Simulation summary

1. In₂GeSiO₇ (Cm, #8), (001)-plane biaxial strain: +3.6%: SevenNet-l3i5 (machine-learned potential) ΔE vs. the undeformed cell 16.23 meV/atom, average in-plane stress (tensile positive) 5.562 GPa
2. AlSnS₂F (P4/mmm, #123): DFT-PBEsol formation energy -1.36 eV atom⁻¹
3. TaBiBa₂O₆ (C2/m, #12): HSE06@PBE calculated bandgap 3.72 eV; vs observed: TaBiBa2O6 (R-3): band gap = 3.2 eV (film, 40 nm, optical absorption)
4. TiSnPb₂O₆ (Amm2, #38): DFT-PBE (remark: doubtful) mh* (harmonic average over directions) 0.705 m₀
5. Ni₃Co₃Fe₂ (P4̄m2, #115), (001)-plane biaxial strain: -1.6%: MACE-MPA-0 (machine-learned potential) V/N 11.1 Å^3/atom
6. TbFe4Cd (P63/mmc): DFT-PBE formation energy 0.04 eV atom⁻¹
7. IrCoAl2 (P4/mmm), +2.4% uniaxial strain along [100]: DFT-r2SCAN magnetization M 0.09 μB/atom
8. GeSiCSn (P3m1), +3.6% uniaxial strain along [0001]: MACE-MPA-0 (machine-learned potential) ΔE vs. the undeformed cell 9.205 meV/atom, stress along the uniaxial loading direction (positive for tension) 4.124 GPa
9. ordered WSe₁.₂₅Te₀.₇₅ (Cm, #8): PBE+D3(BJ) calculated min. direct gap 1.000 eV
10. fluorite-type SrCl₂: DFT-PBE softest optical mode frequency at q = 0 (negative if unstable) 127.2 1/cm, direction-averaged optical dielectric constant 2.884, directionally averaged long-wavelength refractive index 1.698, signed birefringence (nε − nω) 0.000; vs observed: electronic permittivity = 2.72 (fluorite), refractive index = 1.65 (at 589 nm)
11. PbZnSSe (P4/mmm): DFT-r2SCAN formation energy -0.45 eV atom⁻¹
12. Hf₃S₅Te, two-dimensional structure, both in-plane lattice constants changed by +3%: HSE06@PBE ionization potential (IP) 6.57 eV
13. TaGe₂ (P6₂22, #180), (0001)-plane biaxial strain: +1.5%: PW91 density of states within about 0.2 eV of the Fermi energy 0.373 states/eV per atom, ΔE vs. the undeformed cell 7.205 meV/atom, average in-plane stress (tensile positive) 4.433 GPa
14. benitoite (TiBaSi₃O₉), (101̄0)-plane biaxial strain: +0.5%: DFT-r2SCAN unit cell dimension c 9.857 Å, density ρ 3.628 g/cc, average nearest-neighbor distance 1.725 Å, shortest Ba–X distance (X in the first shell) 2.773 Å, maximum first-shell bond length around barium 2.787 Å, ε⊥ (normal to the (101̄0) plane) -0.396 %; vs observed: unstrained TiBaSi3O9 (benitoite, P-6c2): a = 6.64, c = 9.76 Å, density = 3.6 g/cm³ (from specific gravity)
15. SnHfTe₄ (P4̄m2, #115): MACE-MPA-0 (machine-learned potential) (remark: doubtful) softest optical mode frequency at q = 0 (negative if unstable) 21.54 1/cm
16. delafossite CuTaN2 (R-3m), -2% uniaxial strain along [1-100]: DFT-PBE V/N 12.5 Å^3/atom; vs observed: unstrained CuTaN2 (R-3m): volume = 12.38 Å³/atom (293 K, diffraction)
17. YTaBr2Cl6 (P1), +1% uniaxial strain along [001], other dimensions held: HSE06@PBE calculated min. direct gap 3.087 eV
18. monoclinic HfO₂: PBE+D3(BJ) formation energy -3.53 eV atom⁻¹; vs observed: formation enthalpy = -1144.7 kJ/mol, or -3.9547 eV/atom (monoclinic, 298 K)
19. TiVZn6 (P4/mmm), +1.5% uniaxial strain along [110], other dimensions held: DFT-PBE density of states within about 0.2 eV of the Fermi energy 0.680 states/eV per atom, ΔE vs. the undeformed cell 1.914 meV/atom, stress along the uniaxial loading direction (positive for tension) 2.734 GPa
20. NiRuGe₄ (R3̄m, #166), (112̄0)-plane biaxial strain: +1%: DFT-PBEsol density of states within about 0.2 eV of the Fermi energy 0.486 states/eV per atom, ΔE vs. the undeformed cell 1.103 meV/atom, average in-plane stress (tensile positive) 1.254 GPa
21. GaPt₆Ni (P4/mmm, #123): WC density of states within about 0.4 eV of the Fermi energy 1.108 states/eV per atom
22. CrHfSb₂ (P3̄m1, #164), (0001)-plane biaxial strain: +1%: rSCAN density of states within about 0.4 eV of the Fermi energy 0.510 states/eV per atom, maximum site-projected spin moment 3.260 Bohr magnetons
23. ordered Ga₀.₅Al₀.₅N (P3m1, #156), (112̄0)-plane biaxial strain: -1.5%: PET-OMat-S (machine-learned potential) ΔE vs. the undeformed cell 6.177 meV/atom, average in-plane stress (tensile positive) -5.853 GPa
24. GeSb₂Te₄, two-dimensional structure, both in-plane lattice constants changed by +0.75%: DFT-PBE (remark: doubtful) ionization potential (IP) 5.19 eV